According to r2SCAN, rhombohedral Mg2Cd3S3Se2 [R3m] (+3% biaxial strain in the (0001) plane) has a computed band gap of 1.51 eV.
Experiment gives unstrained BeS (F-43m) a band gap of 5.5 eV. At the HSE06 level, B3 beryllium sulfide (+0.75% biaxial strain in the (110) plane) shows a computed band gap of 4.12 eV.
At the LDA level, rhombohedral Tl2Ga2AlSb5 [R3m] shows a computed band gap of 0.00 eV.
At the HSEsol level, tetragonal TbRu2B2 [I4/mmm] (-0.5% uniaxial strain along [110]) shows a computed band gap of 0.00 eV.
According to HSE06, tetragonal AlB4N5 [I-4] (at 2 GPa) has a computed band gap of 5.39 eV.
According to HISS+SOC, kesterite-type Cu2ZnGeTe4 (-1% uniaxial strain along [100]) has a computed band gap of 0.77 eV.
At the TASK level, Rb2LiScF6 [Fm-3m] (on the lattice of Rb2LiGaF6) shows a computed band gap of 8.36 eV.
At the B1WC level, Ba3O2Se [P-3m1] shows a computed band gap of 2.43 eV.
According to HSE06, rhombohedral NaIH6 [R-3m] has a computed band gap of 1.04 eV.
According to HSE06, orthorhombic GdCo2IrPt2 [Imma] (remark: doubtful: the cell isn't fully relaxed) has a computed band gap of 0.00 eV.
At the MS2 level, rhombohedral SrMgSe2 [R3m] shows a computed band gap of 2.53 eV.
In the lab, BiS2 (C2/m) shows an optical gap of 1.1 eV (at an unstated temperature, by UV-Vis-NIR spectroscopy). According to PBEsol, monoclinic bismuth disulfide (BiS2) [C2/c] has a computed band gap of 0.45 eV.
According to HSE06, cubic InZn [Fd-3m] has a computed band gap of 0.00 eV.
At the PBEsol level, orthorhombic magnesium ditelluride (MgTe2) [Pnnm] shows a computed band gap of 0.62 eV.
At the HSE12 level, rhombohedral CaPbSe2 [R-3m] shows a computed band gap of 2.23 eV.
According to HSE06, Ba2SSe [R-3m] (-2.4% uniaxial strain along [0001], other dimensions held) has a computed band gap of 2.92 eV.